DFT results

At the PBEsol level, Y2NiZn [Fm-3m, cubic] shows an E_form of -0.3 eV per atom. According to r2SCAN, ZrMoGe [Pnma] has an E_form of -0.7 eV per atom. At the vdW-DF3-opt2 level, Zr2TaRh [P4/mmm, tetragonal] (remark: doubtful: it includes the strain energy of another functional's geometry) shows an E_form of -0.4 eV per atom. According to PET-MAD-S 1.6 (machine-learned potential), Ca8Mg2In [Imm2] has an E_form of -0.1 eV per atom. According to MACE-MPA-0 (machine-learned potential), YAu3Ga2 [C2/m, monoclinic] has an E_form of -0.5 eV per atom. At the r2SCAN+D3(BJ) level, CdCuSi2P4 [I-4] shows an E_form of -0.2 eV per atom. At the mBEEF level, Zr2AgAl [I4/mmm, tetragonal] (remark: doubtful: it includes the strain energy of another functional's geometry) shows an E_form of -0.3 eV per atom. At the SOGGA level, CuBSSe [I212121] shows an E_form of -0.3 eV per atom. According to r2SCAN, RbCdBiBr6 [P312, trigonal] has an E_form of -1.3 eV per atom. According to r2SCAN, Ag2SnTe3 [Cc, monoclinic] has an E_form of -0.2 eV per atom. At the PBEsol level, Zr2Rh2Au [P4/mbm, tetragonal] shows an E_form of -0.7 eV per atom. At the HSE06+D3(BJ) level, an ultrathin sheet of TiNbSe [P4/nmm, tetragonal] (1-layer-thick film) (remark: doubtful: it includes the strain energy of another functional's geometry) shows an E_form of -0.7 eV per atom. According to PET-MAD-S 1.6 (machine-learned potential), Na9TaV2Te12 [P3m1, trigonal] has an E_form of -0.8 eV per atom. At the r2SCAN level, Ga2Se2S3 [Cm, monoclinic] shows an E_form of -0.5 eV per atom. At the r2SCAN level, Pd3AuBi6Sb2 [R-3, rhombohedral] shows an E_form of -0.2 eV per atom. At the PBEsol level, Mg2CdHgSe4 [I-4, tetragonal] shows an E_form of -0.8 eV per atom. According to WC, Y2SiS [I41/amd, tetragonal] has an E_form of -1.5 eV per atom. At the PBEsol level, X2-Y2SiO5 [C2/c] shows an E_form of -3.5 eV per atom. In the lab, it shows a formation enthalpy of -2868 kJ/mol (high-temperature drop solution calorimetry). According to MACE-MPA-0+D3(BJ) (machine-learned potential), K2PtIBr3 [Amm2, orthorhombic] has an E_form of -1.3 eV per atom. At the HSE06 level, MgPdF6 [R-3, rhombohedral] (remark: doubtful: it includes the strain energy of another functional's geometry) shows an E_form of -2.2 eV per atom. At the r2SCAN-L level, AsS2 [P21, monoclinic] (remark: doubtful: it includes the strain energy of another functional's geometry) shows an E_form of -0.1 eV per atom. According to LDA, Mg2AgGaSe4 [I-42m, tetragonal] has an E_form of -0.8 eV per atom. At the PBEsol level, Zr4CuSe4S4 [F-43m, cubic] shows an E_form of -1.4 eV per atom. At the HSE06 level, Y3AgAl3Ge2 [P-62m] (remark: doubtful: it includes the strain energy of another functional's geometry) shows an E_form of -0.7 eV per atom. According to SCAN, RbIrTe2 [R-3m] (remark: doubtful: it includes the strain energy of another functional's geometry) has an E_form of -0.6 eV per atom. According to r2SCAN+D3(BJ)-ATM, Nb2WMo2S10 [Cm, monoclinic] has an E_form of -1.1 eV per atom. According to r2SCAN+rVV10+SOC, HfCu4Zn4 [I4/mmm, tetragonal] (remark: doubtful: it includes the strain energy of another functional's geometry) has an E_form of -0.1 eV per atom. At the r2SCAN+SOC level, Sr2BiF2 [I4/mmm, tetragonal] shows an E_form of -3.0 eV per atom. According to LDA, CsTlCu2Cl4 [I222, orthorhombic] (remark: doubtful: it includes the strain energy of another functional's geometry) has an E_form of -1.0 eV per atom. At the PET-OMat-S (machine-learned potential) level, Ru4Pd2Ni2Si7Ge [Cm, monoclinic] shows an E_form of -0.5 eV per atom. According to TM, Sr2MgZn [Fm-3m, cubic] (remark: doubtful: it includes the strain energy of another functional's geometry) has an E_form of 0.0 eV per atom. According to PET-OMat-S (machine-learned potential), K2CuAgHf2S6 [Amm2, orthorhombic] has an E_form of -1.2 eV per atom.